First-principles data

r2SCAN+rVV10 on rescaled r2SCAN geometries predicts that IrAl in #221 has an energy of formation of -1.06 eV/atom. Measurements on it find a formation enthalpy of -185 kJ/mol (give or take 0.018, by direct synthesis calorimetry).
r2SCAN ΔSCF on r2SCAN+rVV10 geometries predicts that an F atom (bonded to Al and 2 Ru of the surface) of reacted NF3 (split into N (on Al and Ru) and 3 × F (on Al and Ru)) on clean (110) surface of RuAl (coverage 1.00 per nm²) (remark: not checked against measurements; other products may be lower) has a core-level F 1s binding-energy shift (relative to F bonded to N in gaseous NF3, after adding the adsorbate-free surface's work function) of -5.67 eV, an initial-state part of the F 1s shift (relative to F bonded to N in gaseous NF3, after adding the adsorbate-free surface's work function) of -2.18 eV and a final-state (screening) part of the F 1s shift (relative to F bonded to N in gaseous NF3, after adding the adsorbate-free surface's work function) of -3.49 eV.